DFT results

r²SCAN+SOC gives orthorhombic TaWMoSi₆ (Fmm2) a calculated E_gap of 0.00 eV.
HSE06 predicts that trigonal MgYAlGe₂ (P3m1) has a cell volume per atom of 21.8 Å^3/atom.
HSE06 predicts that rhombohedral Ge₃Si₇ (R3m) (biaxial ε_∥ = +1.5%, (0001) plane) (remark: without LO-TO splitting) has a highest optical phonon frequency at Γ of 504 cm^-1. In the lab, Ge3Si7 (alloy, Fd-3m) shows a highest zone-centre phonon of 499 cm⁻¹ (film, Raman).
optB88-vdW gives tetragonal MgV₂Rh₃ (P4/mmm) (same cell size and shape as MgTi₂Rh₃) a magnetization M of 0.43 μB/atom.
PBEsol+DMFT predicts that V2GaN (R-3m) has a maximum long-time d-shell magnetic moment in the paramagnetic phase of 0.306 μB, a largest unscreened (instantaneous) d-shell local moment of 1.850 μB and a quasiparticle mass enhancement of 1.378.
HSE06 predicts that Li2Pd3Zn (P4/mmm) has an incompressibility of 91 GPa.
mBEEF predicts that tetragonal Ca₂CuPtN (P4/mmm) has a formation energy from the elements of -0.64 eV/atom.
SevenNet-l3i5+D3(BJ) (machine-learned potential) predicts that BaGeAs2O8 (C2/m) (+0.5% biaxial strain in the (001) plane) has a lowest zone-centre optic mode frequency (negative when imaginary) of 59.12 cm^-1.